DFT results

| compound | space group | functional | remark | volume [Å³/atom] | observed |
|---|---|---|---|---|---|
| cubic AuZnGe | F$\bar{4}$3m, No. 216 | SevenNet-l3i5 (machine-learned potential) | - | 19.6 | - |
| trigonal La$_6$SbAs$_2$Br$_6$ | P$\bar{3}$1m, No. 162 | r²SCAN+D3(BJ) | - | 33.2 | - |
| cubic ScHfCoCu | F$\bar{4}$3m, No. 216 | PET-OMat-S (machine-learned potential) | - | 16.2 | - |
| monoclinic Mg$_8$Pt$_2$Ni | C2/m, No. 12 | PBEsol | - | 18.0 | - |
| orthorhombic Ba$_2$Sr$_3$Ca | Amm2, No. 38 | BEEF-vdW | - | 55.9 | - |
| orthorhombic HfZrGe$_2$ | Pmc2$_1$, No. 26 | PET-OMat-S (machine-learned potential) | - | 18.8 | - |
| monoclinic AlTaS$_4$ | P2/m, No. 10 | r²SCAN+D3(BJ) | - | 20.2 | - |
| Cr4N | Fdd2 | r2SCAN | - | 10.3 | - |
| trigonal Au$_5$CuSn$_6$ | P$\bar{3}$1m, No. 162 | PBEsol | - | 21.8 | - |
| hexagonal YbZnSn | P6$_3$mc, No. 186 | MACE-MPA-0 (machine-learned potential) | - | 23.3 | volume = 23.32 Å³/atom (diffraction) |
| orthorhombic Sn$_2$GeSi$_3$C$_2$ | Pmm2, No. 25 | PBEsol | - | 17.8 | - |
| A15 V$_3$Pd | - | r2SCAN | - | 13.7 | volume = 13.96 Å³/atom (diffraction) |
| MgHg2MnTe4 | P-4m2 | MACE-MPA-0 (machine-learned potential) | - | 35.4 | - |
| orthorhombic InGaPSb | Pmm2, No. 25 | PET-OMAD-S (machine-learned potential) | - | 26.7 | - |
| rhombohedral LaNiAl$_4$Ge$_2$ | R$\bar{3}$m, No. 166 | PBEsol | - | 19.2 | - |
| monoclinic PdPtSe$_4$ | P2$_1$/c, No. 14 | r2SCAN | - | 20.0 | - |
| orthorhombic Fe$_4$InAl$_3$ | Pmmm, No. 47 | PET-OMat-S (machine-learned potential) | - | 12.8 | - |
| VO | P4/nmm | PBEsol | - | 8.7 | VO (Fm-3m): volume = 8.57 Å³/atom (diffraction) |
| orthorhombic Mg$_2$AsSb$_3$ | Cmc2$_1$, No. 36 | PBEsol | - | 32.0 | - |
| trigonal HfZrAsP | P$\bar{3}$m1, No. 164 | PBEsol | - | 18.6 | - |
| orthorhombic GaAl$_4$P$_2$As$_3$ | Imm2, No. 44 | HSE06 | - | 21.8 | - |
| tetragonal Ca$_4$Sb$_2$N | I4/mmm, No. 139 | PET-OMAD-S (machine-learned potential) | - | 25.4 | - |
| monoclinic Nb$_8$Ni$_3$Pt | C2/m, No. 12 | HSE06 | - | 15.6 | - |
| hexagonal Zr$_6$CoRu$_3$Sn$_6$ | P$\bar{6}$, No. 174 | PET-OMat-S (machine-learned potential) | - | 20.1 | - |
| Ga2SeSTe | Cc | r2SCAN | - | 27.5 | - |
| orthorhombic Li$_8$SnGeO$_8$ | Amm2, No. 38 | MACE-MPA-0 (machine-learned potential) | - | 10.6 | - |
| triclinic Bi$_3$Sb$_3$S$_4$Te$_5$ | P1, No. 1 | r²SCAN+D3(BJ) | - | 30.0 | - |
| cubic Cs$_2$SiH$_6$ | Fm$\bar{3}$m, No. 225 | PBEsol | - | 16.2 | - |
| Mg6Si2N | Fm-3m | PBEsol | - | 16.8 | - |
| triclinic In$_4$Hf$_2$SnO$_{12}$ | P1, No. 1 | PBEsol | - | 12.2 | - |
| monoclinic Cu$_{12}$Al$_3$Ag | C2/m, No. 12 | PET-OMAD-S (machine-learned potential) | doubtful | 12.2 | - |
| cubic TaNb$_3$Ru$_{12}$ | Im$\bar{3}$m, No. 229 | r2SCAN | - | 14.5 | - |